First-principles data

Task: estimate the SevenNet-l3i5 (machine-learned potential) result for WTiCN in P-3m1 (-1.5% biaxial strain in the (0001) plane).
Answer: volume 10.0 Å³/atom

Task: estimate the PBE+D3(BJ) result for BeBrCl in Pbam (-3% uniaxial strain along [001]).
Answer: volume 24.1 Å³/atom

As measured, Te (P3121) has a volume of 33.94 Å³/atom (diffraction).
Q: What does LDA give for tellurium in C2/m, no. 12 (remark: doubtful: it relaxed to a cell whose proportions differ from the given one's by over 8%)?
A: The volume is 31.4 Å³/atom.

In experiments on CdSnF6 (R-3), the volume is 15.06 Å³/atom (diffraction).
Task: estimate the PBEsol result for CdSnF6 in R-3, no. 148.
Answer: volume 15.2 Å³/atom

Task: estimate the PBE result for CoCu in P3m1, no. 156.
Answer: volume 11.5 Å³/atom

Task: estimate the PBEsol result for GeSiC2 in R3m, no. 160 (under biaxial strain of +1% in the (11-20) plane).
Answer: volume 11.3 Å³/atom

Q: What does PET-OMAD-S (machine-learned potential) give for LiCaAgAl in F-43m, no. 216 (P = 10 GPa)?
A: The volume is 16.5 Å³/atom.

Q: What does PBE give for MoGeSi in I4mm, no. 107 (+3% [110] uniaxial strain)?
A: The volume is 14.8 Å³/atom.

Task: estimate the PBE result for ZrHf3Si4 in Pmm2, no. 25 (P = 12 GPa).
Answer: volume 16.2 Å³/atom

Q: What does PET-OMat-S (machine-learned potential) give for TaCrN2 in P-6m2 (remark: not the ground state)?
A: The volume is 9.7 Å³/atom.

Experiment gives unstrained Se (P3121) a volume of 26.10 Å³/atom (diffraction).
Q: What does LDA give for trigonal selenium in P3_221, no. 154 (under biaxial strain of +2% in the (0001) plane)?
A: The volume is 23.5 Å³/atom.

In experiments on WP2 (Cmc21), the volume is 14.64 Å³/atom (diffraction).
Q: What does PBE give for tungsten diphosphide in P6_3/mmc, no. 194?
A: The volume is 16.8 Å³/atom.

Task: estimate the PET-OMAD-S (machine-learned potential) result for Ge5Si7 in P3m1, no. 156 (+1% [1-100] uniaxial strain).
Answer: volume 21.1 Å³/atom

Task: estimate the r²SCAN+rVV10 result for AlB3P4 in P-6m2, no. 187.
Answer: volume 18.7 Å³/atom

Task: estimate the PBEsol result for Sb2Sc5N7 in I-4m2, no. 119.
Answer: volume 15.3 Å³/atom

Q: What does SevenNet-l3i5 (machine-learned potential) give for NbW in I4_1/amd, no. 141 (under biaxial strain of -2% in the (110) plane)?
A: The volume is 16.8 Å³/atom.